Simulation summary

* HfTaNbC3 (hafnium tantalum niobium carbide) (P3m1, no. 156), lattice parameters set to VTaNbC3 values: PBE D(E) averaged from about 0.2 eV below to about 0.2 eV above EF 0.251 states/eV per atom
* Li2SbNbO6 (R-3), +1% uniaxial strain along [11-20]: PBE (remark: doubtful: it includes the strain energy of another functional's geometry) energy difference ΔE with respect to the unstrained lattice -1.619 meV atom⁻¹
* Sn-Mg-In compound Sn2MgIn (Fm-3m, no. 225): PET-OMAD-S (machine-learned potential) c11 33.42 GPa, c12 52.67 GPa, c44 11.08 GPa
* In3GaAl2N6 (indium gallium aluminum nitride) (Cm, no. 8), [100] axis strained uniaxially by -2%: PBEsol distance from N to its farthest first-shell neighbor 2.175 Å, mean transverse strain ε_trans 0.553 %
* Ta2O5 (tantalum oxide) (Pmmn, no. 59), [001] axis strained uniaxially by -3%: GLLB-SC mh* (harmonic average over directions) 2.076 m_0
* CdO (P4/nmm): LDA volume 12 Å^3/atom; vs observed: CdO (Fm-3m): volume = 12.95 Å³/atom (diffraction)
* Cu2GaAlO4 (copper gallium aluminum oxide) (P-3m1, no. 164): PBEsol bulk modulus 174 GPa
* W2CoAl5 (P4/mmm): LDA magnetic moment 0.2 μ_B/atom
* ZrTiO4 (zirconium titanium oxide) (P21212, no. 18), -1.5% biaxial strain parallel to (010): PBE distance from Zr to its farthest first-shell neighbor 2.205 Å, perpendicular strain ε⊥ along the (010) normal 1.343 %
* Mg4Se3S (Pm-3m), +2.4% shear strain between [001] and [110]: PBE energy difference ΔE with respect to the unstrained lattice 1.628 meV atom⁻¹, σ_shear 1.080 GPa
* Hf-Zr-Ni compound HfZr2Ni3 (Amm2, no. 38): PBE volume 17 Å^3/atom
* Mn-Rh-Ni-Sn compound MnRhNiSn (F-43m, no. 216), at p = 20 GPa: LDA D(E) averaged from about 0.2 eV below to about 0.2 eV above EF 0.726 states/eV per atom, average vF 3.886 10⁵ m/s, spin polarisation near the Fermi level -31.79 %, largest local spin magnetic moment μ_spin 3.222 Bohr magnetons
* beta-quartz SiO2: PBE (remark: doubtful) mh* (harmonic average over directions) 3.024 m_0
* HfTi4C2N3 (R3m), -1% biaxial strain in the (0001) plane: r²SCAN perpendicular strain ε⊥ along the (0001) normal 0.531 %
* Ge2 Si3 (R3m, no. 160), +1.2% biaxial strain parallel to (0001): PBE lattice parameter a 3.989 Å, c lattice constant 48.06 Å, mass per unit volume 3.453 g/cc, mean distance to the closest neighbouring atom 2.406 Å, minimum first-shell coordination distance d_min of Ge 2.419 Å, distance from Ge to its farthest first-shell neighbor 2.487 Å
* zinc-blende CdS (F-43m): RPBE+D3 electron band mass 0.13 m_0; vs observed: CdS (P63mc): electron mass = 0.2 m_e (at Γ)
* EuHg2P4 (Fddd): PBE+U largest local spin magnetic moment μ_spin 6.760 Bohr magnetons
* Ba3SrNb2O9 (barium strontium niobium oxide) (P-3m1, no. 164), +4.5% [1-100]/[11-20] shear strain: HSE06@PBE computed smallest valence-to-conduction band gap at the same k-point 4.831 eV
* C1 N1 Ti4 (I-4m2, no. 119), [100] axis strained uniaxially by +1%: LDA D(E) averaged from about 0.2 eV below to about 0.2 eV above EF 0.526 states/eV per atom, energy difference ΔE with respect to the unstrained lattice 1.514 meV atom⁻¹, uniaxial stress σ (positive in tension) 3.753 GPa
* Ba1 Bi1 Fe1 O6 Sr1 (F-43m, no. 216), [110] axis strained uniaxially by -0.5%: PBEsol (remark: not the ground state) volume 14 Å^3/atom
* ZnSe (zinc selenide), +2.4% biaxial strain parallel to (001): r²SCAN volume 23 Å^3/atom; vs observed: unstrained ZnSe (F-43m): volume = 22.76 Å³/atom (diffraction)
* alpha-PbO2-type SnO2: optB88-vdW electron band mass 0.14 m_0; vs observed: SnO2 (P42/mnm): electron mass = 0.3 m_e (density-of-states)
* MoCrO6 (molybdenum chromium oxide) (Pm, no. 6): HSEsol computed bandgap energy 3.3 eV
* Ge2 Hf1 O8 Zr1 (I-4m2, no. 119): r²SCAN (remark: doubtful: it includes the strain energy of another functional's geometry) ΔHf -2.9 eV/atom